Simulation summary

- Na5Li3O4 (space group P-43m): GGA-PBEsol density 2.275 g/cm³, mean distance to the nearest neighbour 2.259 Å, lattice constant a 5.263 Å, mean distance from Li to its 4 nearest neighbours 2.259 Å, mean distance from Na to its 4 nearest neighbours 2.292 Å
- monoclinic Sn4SeS5 (space group Pm, monoclinic): r2SCAN+D3(BJ) density 5.034 g/cm³, mean distance to the nearest neighbour 2.650 Å, lattice constant a 6.712 Å, lattice constant b 3.871 Å, lattice constant c 9.334 Å, β of the conventional cell 103.7 °
- tetragonal HfRh2Cu (space group P4/mmm, tetragonal): r²SCAN density 12.75 g/cm³, mean distance to the nearest neighbour 2.703 Å, lattice constant a 4.012 Å, lattice constant c 3.623 Å, mean distance from the Cu site to its 12 nearest neighbours 2.748 Å
- rhombohedral Sr2SSe (space group R3m, rhombohedral): r²SCAN density 4.035 g/cm³, mean distance to the nearest neighbour 3.058 Å, lattice constant a 4.274 Å, lattice constant c 22.34 Å, shortest distance from Sr to another atom 3.024 Å
- rhombohedral Nb2WC2 (space group R3m, rhombohedral): r²SCAN density 10.51 g/cm³, mean distance to the nearest neighbour 2.163 Å, lattice constant a 3.114 Å, lattice constant c 22.22 Å, mean distance from the Nb site to its first shell of neighbours 2.223 Å
- rhombohedral In2Al2As3P (space group R3m, rhombohedral): r²SCAN density 4.490 g/cm³, mean distance to the nearest neighbour 2.494 Å, lattice constant a 4.128 Å, lattice constant c 40.54 Å, mean distance from the P site to its 4 nearest neighbours 2.543 Å
- trigonal RbHgInF6 (space group P312, trigonal): r²SCAN density 4.823 g/cm³, mean distance to the nearest neighbour 2.195 Å, lattice constant a 5.944 Å, mean distance from the In site to its 6 nearest neighbours 2.087 Å
- orthorhombic Cs2SiAs2 (space group Ibam, orthorhombic): r²SCAN density 4.076 g/cm³, mean distance to the nearest neighbour 2.876 Å, lattice constant a 7.671 Å, lattice constant b 14.61 Å, lattice constant c 6.451 Å, mean distance from As to its 2 nearest neighbours 2.392 Å; vs experiment: a = 7.571, b = 14.425, c = 6.42 Å (diffraction, on the paper's own axes)
- rhombohedral ZrCu3NiGa (space group R3m, rhombohedral): r²SCAN density 8.458 g/cm³, mean distance to the nearest neighbour 2.547 Å, lattice constant a 4.811 Å, lattice constant c 12.05 Å, mean distance from Ni to its 6 nearest neighbours 2.442 Å, mean distance from Cu to its 6 nearest neighbours 2.418 Å
- trigonal CsIrTe2 (space group P-3m1, trigonal): r²SCAN density 7.718 g/cm³, mean distance to the nearest neighbour 2.977 Å, lattice constant a 4.141 Å, lattice constant c 8.406 Å, mean distance from the Te site to its 3 nearest neighbours 2.709 Å
- tetragonal Li2Mg2SbAs (space group P4mm, tetragonal): HSE density 3.241 g/cm³, mean distance to the nearest neighbour 2.676 Å, lattice constant a 4.382 Å, lattice constant c 6.913 Å, mean distance from the As site to its 9 nearest neighbours 2.915 Å
- Au2SrSnCl6 (space group R-3): r²SCAN density 4.640 g/cm³, mean distance to the nearest neighbour 2.546 Å, mean distance from Au to its 6 nearest neighbours 3.238 Å
- Sc6AlGaSi4 (space group C2/m): r²SCAN density 3.546 g/cm³, mean distance to the nearest neighbour 2.733 Å, lattice constant a 5.599 Å, lattice constant b 14.32 Å, lattice constant c 5.598 Å, β of the conventional cell 92.49 °
- monoclinic CsK3Au2Bi2 (space group Pm, monoclinic): r²SCAN density 5.812 g/cm³, mean distance to the nearest neighbour 3.155 Å, lattice constant a 6.456 Å, lattice constant b 6.952 Å, lattice constant c 7.165 Å, β of the conventional cell 109.4 °
- rhombohedral WAu4 (space group R-3m, rhombohedral): r²SCAN density 18.90 g/cm³, mean distance to the nearest neighbour 2.848 Å, lattice constant a 2.872 Å, lattice constant c 35.85 Å, mean distance from the Au site to its 12 nearest neighbours 2.900 Å
- cubic In4BiSb3 (space group P-43m, cubic), +2.4% [001] uniaxial strain: r²SCAN density 5.906 g/cm³, mean distance to the nearest neighbour 2.862 Å, shortest distance from Bi to its first shell of neighbours 2.906 Å, longest distance from Bi to its first shell of neighbours 2.906 Å, mean transverse strain -0.822 %